Task: estimate the r2SCAN meta-GGA result for Ti2TaV3C4 (P-3m1) (at 8 GPa).
Answer: density of states within about 0.2 eV of the Fermi level 0.437 states/eV per atom, spin polarisation near the Fermi level 16.00 % and largest spin moment on one atom 0.785 μB

Q: What does MS-B86bl give for Sc3AsSeS (Imm2, No. 44) ((001) in-plane biaxial strain of -1.5%)?
A: The calculated band gap is 0.00 eV.

Q: What does HSE06+D3(BJ) give for selenium(IV) oxide (P42/mbc, No. 135) ([100] axis strained uniaxially by -1.2%)?
A: The calculated smallest direct gap is 5.268 eV and the median energy of the optical transitions is 8.553 eV.

Q: What does PET-OMat-S (machine-learned potential) give for IrWNb2O8 (Imm2, No. 44)?
A: The bulk modulus is 212 GPa.

Task: estimate the PBEsol+SOC result for TiCs3F6 (I4/mmm, No. 139).
Answer: largest spin moment on one atom 0.886 μB and largest orbital moment on one atom, in size 0.352 μB

Q: What does r2SCAN meta-GGA give for AlRuTi (Amm2, No. 38) ([001] axis strained uniaxially by +1.5%)?
A: The density of states within about 0.4 eV of the Fermi level is 0.931 states/eV per atom, the energy relative to the unstrained cell is 1.881 meV/atom and the uniaxial stress, positive in tension is 2.799 GPa.

Q: What does GGA-PBEsol give for Ti3Si5Ge (C2, No. 5) ([100] axis strained uniaxially by -0.75%)?
A: The density of states within about 0.2 eV of the Fermi level is 0.418 states/eV per atom, the energy relative to the unstrained cell is 0.763 meV/atom and the uniaxial stress, positive in tension is -2.385 GPa.

Q: What does PET-OMat-S (machine-learned potential) give for Co2Ca2N3 (C2/m, No. 12) (at 20 gigapascals)?
A: The volume is 11.1 Å³/atom.

Q: What does PET-OMat-S (machine-learned potential) give for MgMn6Se5Te2 (R3m)?
A: The volume is 27.9 Å³/atom.

Q: What does GGA-PBEsol give for Zn2Sn4S3Se3 (C2/m, No. 12) (lattice parameters set to Pb4Zn2S3Se3 values)?
A: The density of states within about 0.4 eV of the Fermi level is 0.131 states/eV per atom.

Q: What does vdW-DF-cx give for HfSc2MgO6 (P-6m2, No. 187)?
A: The electron effective mass is 0.66 m_e.

Task: estimate the DFT-LDA result for powellite (calcium molybdate).
Answer: calculated smallest direct gap 3.115 eV
In experiments on it, the band gap is 3.79 eV (tetragonal scheelite, powder, UV-vis diffuse reflectance).

Task: estimate the PBEsol+D3(BJ)+SOC result for InPt2Y2 (P4/mbm, No. 127) ((001) in-plane biaxial strain of +1.5%) (remark: doubtful).
Answer: density of states within about 0.2 eV of the Fermi level 0.522 states/eV per atom

Task: estimate the DFT-LDA result for bcc argon (Im-3m, No. 229).
Answer: electron effective mass 0.50 m_e
In experiments on Ar (solid, Fm-3m), the electron mass is 0.5 m_e (from Wannier series of Xe impurity, impurity exciton spectra).

Q: What does MEAM (force field) give for Fe8Co2Mn (C2/m, No. 12) (remark: without LO-TO splitting)?
A: The highest zone-center phonon is 298 cm-1.

Task: estimate the GGA-PBEsol result for Ni4VNb (Pmmn, No. 59).
Answer: formation energy -0.25 eV/atom

Q: What does B3PW91 give for FeMgC2O6 (R-3, No. 148)?
A: The magnetic moment is 0.40 μB/atom.

Task: estimate the GGA-PBEsol result for wadsleyite-type zinc silicate.
Answer: hole mass (harmonic mean over directions) 1.191 m_e

Task: estimate the SevenNet-l3i5 (machine-learned potential) result for InFe6Si (R-3m, No. 166).
Answer: volume 12.5 Å³/atom

Task: estimate the GGA-PBEsol result for Au2Ba4AsP (P2/m, No. 10).
Answer: shear modulus (Hill average) 14.32 GPa, Young's modulus (Hill average) 36.91 GPa, Poisson's ratio (Hill average) 0.289, longitudinal speed of sound in a polycrystal 2.794 km/s and transverse speed of sound in a polycrystal 1.523 km/s

Q: What does GGA-PBEsol give for PbPt2SrGe (P4/nmm, No. 129) (remark: without LO-TO splitting)?
A: The highest zone-center phonon is 234 cm-1.

Task: estimate the r2SCAN meta-GGA result for WSiC2 (R3m, No. 160) ([1-100] axis strained uniaxially by +1.6%).
Answer: lattice constant c 16.72 Å, density 8.345 g/cm³, mean distance to the nearest neighbour 1.935 Å, shortest distance from Si to its first shell of neighbours 1.876 Å, longest distance from Si to its first shell of neighbours 1.958 Å and mean transverse strain -0.376 %

Task: estimate the r2SCAN meta-GGA result for ordered Sr0.25Ca0.75Au (P3m1, No. 156).
Answer: lattice constant a 4.700 Å, lattice constant c 12.78 Å, density 6.764 g/cm³ and mean distance to the nearest neighbour 2.930 Å

Task: estimate the GGA-PBEsol result for Cu2PdF5 (C2/m, No. 12).
Answer: formation energy -1.09 eV/atom